CaHgSn₂ (space group P4/mmm) | PBEsol+D3(BJ) | N(E) within ~0.2 eV of EF 0.516 states/eV per atom
RuNiAl2 (space group Fm-3m) | DFT-PBEsol | cell parameter a 5.841 Å | mass density 7.125 g/cm³ | ⟨dNN⟩ 2.529 Å
Li3VO4 (space group Pnma), +3% uniaxial strain along [001] | PET-OMAD-S+D3(BJ) (machine-learned potential) | strain energy 1.548 meV atom⁻¹ | uniaxial stress (tension positive) 1.661 GPa
InSbTe₃, 2D form, +0.75% biaxial strain in its plane | DFT-PBE (remark: doubtful) | E_vac − E_VBM 4.91 eV
CdZnS2 (space group P3m1), on the lattice of CdZnSe2 | DFT-PBEsol | C33 80.92 GPa | C44 21.33 GPa
AgPt₃ (space group Pm3̄m), on the lattice of CuPt3 | PET-OMat-S (machine-learned potential) | shear modulus (VRH average) 86.19 GPa | polycrystalline Young's modulus (Hill) 235.8 GPa | C11 360.0 GPa | C12 265.7 GPa | C44 129.0 GPa
Hf₄ZrCN₄ (space group R3m) | TPSS | N(E) within ~0.2 eV of EF 0.309 states/eV per atom
Li₂TiMoO₆ (space group P4/mmm), at 10 GPa | vdW-DF | cell volume per atom 11.2 A^3/atom
ordered InP₀.₂₅As₀.₂₅Sb₀.₅ (space group P3m1) | DFT-PBE | bulk modulus 43 GPa
Fe3CoNi8 (space group Pmmm), -0.75% biaxial strain in the (100) plane | MACE-MPA-0 (machine-learned potential) | cell volume per atom 11.1 A^3/atom
8H-zinc monosulfide, -4.5% biaxial strain in the (0001) plane, other dimensions held | DFT-PBEsol | frequency of the lowest Γ-point optical mode (negative values denote imaginary frequencies) 29.19 cm⁻¹ | ε∞ (isotropic average) 6.096 | zero-frequency electronic refractive index (directional average) 2.469 | ne − no 0.060; vs experimental value: unstrained ZnS (sphalerite, F-43m): refractive index = 2.35 (at 589 nm); unstrained ZnS (wurtzite, P63mc): size of the birefringence = 0.004 (single crystal, at 1400 nm); unstrained ZnS (zincblende, F-43m): electronic permittivity = 5.14
HfTa₂C₃ (space group P3̄m1), -0.5% uniaxial strain along [1-100] | DFT-PBEsol | cell volume per atom 11.3 A^3/atom
As₃Ga₃N₄Sb₂ (space group P3m1), at 1 GPa | rVV10 | calculated electronic band gap 0.00 eV
YScTa₂O₈ (space group P2), -1.6% biaxial strain in the (001) plane | HSEsol | calculated minimum direct energy gap 5.801 eV
Cr3SbO7 (space group R3m) | PBE+U | formation energy from the elements -1.89 eV per atom
wurtzite aluminium antimonide, +1% biaxial strain in the (11-20) plane | DFT-PBEsol (remark: without LO-TO splitting) | highest optical phonon frequency at Γ 313 cm⁻¹; vs experimental value: unstrained AlSb (F-43m): highest zone-centre phonon = 319 cm⁻¹ (infrared reststrahlen reflectivity)
rocksalt titanium(III) nitride | DFT-PBE | cell volume per atom 9.6 A^3/atom; vs experimental value: volume = 9.49 Å³/atom (diffraction)
CaMgS2 (space group Fd-3m) | DFT (LDA) | harmonic mean of the directional hole effective masses 0.499 m0
face-centered cubic gold | DFT-PBE | N(E) within ~0.2 eV of EF 0.294 states/eV per atom | mean Fermi velocity ⟨vF⟩ 13.23 10⁵ m/s
PdCoSi₄ (space group P4/mmm), +1.5% biaxial strain in the (001) plane | DFT-PBEsol | cell volume per atom 14.1 A^3/atom
Hg3SSeTe (space group P3m1) | DFT-PBE (remark: without LO-TO splitting) | highest optical phonon frequency at Γ 227 cm⁻¹
CsCuO2 (space group Cmcm), -1.5% biaxial strain in the (001) plane | DFT-PBEsol (remark: doubtful) | harmonic mean of the directional hole effective masses 3.383 m0
rocksalt copper monobromide | MACE-MPA-0 (machine-learned potential) | bulk modulus 46 GPa; vs experimental value: CuBr (F-43m): bulk modulus = 38.7 GPa
TiMoSe₄, 2D form | DFT-PBEsol | formation energy from the elements -0.78 eV per atom